vdW-DF3-opt2 run on rock-salt HfN, sheared by +3.6% between the [001] and [110] axes (remark: without LO-TO splitting) finished: top zone-centre optical mode = 496 cm⁻¹
DFT (PBEsol) run on YHOSe [#11], under biaxial strain of -3% in the (001) plane (remark: without LO-TO splitting) finished: top zone-centre optical mode = 3455 cm⁻¹
DFT (PBEsol) run on strontium palladium oxide (SrPdO3) [#186] (remark: without LO-TO splitting) finished: top zone-centre optical mode = 627 cm⁻¹
HSE12 run on intermetallic Zn2ScPd2 [#12] (remark: without LO-TO splitting) finished: top zone-centre optical mode = 229 cm⁻¹
r2SCAN meta-GGA run on ZnO [F-43m], +1.2% uniaxial strain along [001] (remark: without LO-TO splitting) finished: top zone-centre optical mode = 395 cm⁻¹; vs experiment: unstrained ZnO (P63mc): highest zone-centre phonon = 551.7 cm⁻¹ (single crystal, 10 K, inelastic neutron scattering)
SevenNet-0 (machine-learned potential) run on BaBS3 [#1] (remark: without LO-TO splitting) finished: top zone-centre optical mode = 834 cm⁻¹
r2SCAN meta-GGA run on cesium barium thallium iodide (CsBa2TlI6) [#146] (remark: without LO-TO splitting) finished: top zone-centre optical mode = 102 cm⁻¹
r2SCAN meta-GGA run on scandium indium bismuth oxide (ScInBiO2) [#107] (remark: without LO-TO splitting) finished: top zone-centre optical mode = 559 cm⁻¹
DFT (PBEsol) run on CaIn2O4 [Fd-3m], -1.2% biaxial strain in the (001) plane (remark: without LO-TO splitting) finished: top zone-centre optical mode = 585 cm⁻¹
DFT-LDA run on L12 TiIr3 [Pm-3m], at 20 GPa (remark: without LO-TO splitting) finished: top zone-centre optical mode = 254 cm⁻¹
MACE-MPA-0 (machine-learned potential) run on ordered Ba0.5Sr0.5Mg2 [#216] (remark: without LO-TO splitting) finished: top zone-centre optical mode = 204 cm⁻¹
DFT (PBEsol) run on intermetallic LaTiRh2Zn [#119] (remark: without LO-TO splitting) finished: top zone-centre optical mode = 251 cm⁻¹